CHGNet 0.3.0 (machine-learned potential) gives TaNbC2 (P-6, hexagonal) (under biaxial strain of -1.6% in the (0001) plane) a volume of 12 Å³/atom.
DFT-PBE gives Zn2SSe (P-4m2, tetragonal) (uniaxial strain ∥ [001]: +2.4%) a volume of 22 Å³/atom.
mBJ gives LiLaTi2O6 (I-42m, tetragonal) (under an applied pressure of 6 GPa) a hole mass (harmonic mean over directions) of 2.870 m_e.
DFT-PBEsol predicts that Sc2AlIn3N6 (P1) (at 5 GPa) has a volume of 14 Å³/atom.
DFT-PBE gives zinc-blende HfC a calculated band gap of 0.3 eV.
rSCAN predicts that LiCoO2 (P4/mmm, tetragonal) has a calculated band gap of 0.0 eV.
DFT-r2SCAN gives Ta2AsP (Imm2, orthorhombic) (-3% biaxial (001) strain at constant perpendicular cell length) a mean distance to the nearest neighbour of 2.500 Å, a shortest distance from P to its first shell of neighbours of 2.480 Å and a longest distance from P to its first shell of neighbours of 2.496 Å.
PET-OMat-S (machine-learned potential) predicts that PdCu4Al4Sn (Cm) has a lowest optical phonon at the zone centre (negative if imaginary) of 85.76 cm⁻¹.
DFT-PBEsol gives Ni3AgAl4 (Cmmm, orthorhombic) (under biaxial strain of +0.75% in the (001) plane) (remark: doubtful) an energy relative to the unstrained cell of 0.786 meV/atom.
Stillinger-Weber (force field) gives CdZn4Se5 (I-4m2, tetragonal) (under biaxial strain of -1% in the (100) plane) an energy relative to the unstrained cell of 1.709 meV/atom and a mean in-plane stress, positive in tension of -1.147 GPa.
DFT (LDA) gives Sr2TiMnO6 (P4/mmm, tetragonal) (uniaxial strain ∥ [100]: +2%) (remark: not the ground state) a lattice constant c of 7.535 Å, a density of 5.578 g/cm³, a mean distance to the nearest neighbour of 2.038 Å, a shortest distance from Ti to its first shell of neighbours of 1.899 Å, a longest distance from Ti to its first shell of neighbours of 1.946 Å and a mean transverse strain of -0.451 %.
DFT (LDA) gives InGaAlN3 (Cm) (+2.4% uniaxial strain along [100], other dimensions held) a calculated smallest direct gap of 1.048 eV.
As measured, unstrained YAlO3 (P63/mmc) has a volume of 12.34 Å³/atom (diffraction). DFT-PBEsol predicts that YAlO3 (R-3c, rhombohedral) (uniaxial strain ∥ [0001]: -2.4%) has a volume of 10 Å³/atom.
In the lab, unstrained SnO2 (rutile, P42/mnm) shows a band gap of 3.5 eV. AM05 predicts that rutile SnO2 (P42/mnm, tetragonal) (+2.4% shear, axes [100] and [001]) has a calculated smallest direct gap of 0.312 eV.
Experimentally, LiI (Fm-3m) has an electronic permittivity of 3.8 (tabulated) and a refractive index of 1.955 (at 589.3 nm). DFT-PBE predicts that hexagonal LiI has a lowest optical phonon at the zone centre (negative if imaginary) of 32.07 cm⁻¹, a mean electronic relative permittivity of 3.155, a long-wavelength refractive index (mean over directions) of 1.776 and a birefringence (extraordinary less ordinary index) of 0.011.
DFT-PBE predicts that GaS (R-3m, rhombohedral) (remark: doubtful: it includes the strain energy of another functional's geometry) has an energy relative to the P63/mmc structure of 4.61 meV/atom.
DFT-PBE predicts that HfZr (P-6m2, hexagonal) has a density of states within about 0.2 eV of the Fermi level of 0.910 states/eV per atom and a mean Fermi velocity of 3.101 10⁵ m/s.
Measurements on ScBiO3 (C2) find a volume of 13.73 Å³/atom (diffraction). MACE-MPA-0 (machine-learned potential) gives ScBiO3 (R3c, rhombohedral) a volume of 14 Å³/atom.
DFT-PBEsol gives CdHgH2F2 (Cmmm) a density of states within about 0.2 eV of the Fermi level of 0.157 states/eV per atom.
DFT-PBE gives Ni2Cu3 (C2/m, monoclinic) (under biaxial strain of +1.5% in the (100) plane) a volume of 12 Å³/atom.
DFT-PBE predicts that Fe2CoPd2Ni (Amm2) (+3% uniaxial strain along [010]) has a volume of 13 Å³/atom.
DFT-PBEsol gives VZrCN (P4/mmm, tetragonal) (remark: doubtful) a volume of 11 Å³/atom.
PET-MAD-S 1.6 (machine-learned potential) gives In2Ga2P2SbAs (Pm, monoclinic) (ordered, space group Pm, 46% unlike pairs) a volume of 26 Å³/atom.
RPBE gives TiTaCo6 (P4/mmm) (+2.4% uniaxial strain along [100]) a density of states within about 0.2 eV of the Fermi level of 1.201 states/eV per atom, an energy relative to the unstrained cell of 4.365 meV/atom and a uniaxial stress, positive in tension of 5.035 GPa.